Computed values

formula  symmetry  system  method  remark  result  experimental value
In2SeS  P-6m2  P-6m2 order with 0% unlike pairs  PET-OMat-S+D3(BJ) (machine-learned potential)  -  energy measured from that of the P-6m2 ordering with an unlike-pair fraction of 33% -0.823 meV/atom  -
MoSSe  P-6m2  +1% biaxial strain parallel to (0001)  GW (G0W0@PBE)  -  calculated electronic band gap 0.90 eV  MoSSe (P3m1): optical gap = 1.78 eV (film, 1 layer, 0 K, photoluminescence of the neutral exciton)
ZrGeSi2O8  C2  -3% biaxial strain parallel to (100)  PW91  doubtful  reciprocal of the direction-averaged inverse hole effective mass 2.946 m_e  -
rutile TiO2  P42/mnm  +2% uniaxial strain along [100]  GW (G0W0@PBE)  -  calculated smallest valence-to-conduction band gap at the same k-point 3.314 eV  unstrained TiO2 (rutile, P42/mnm): smallest direct gap = 3.2 eV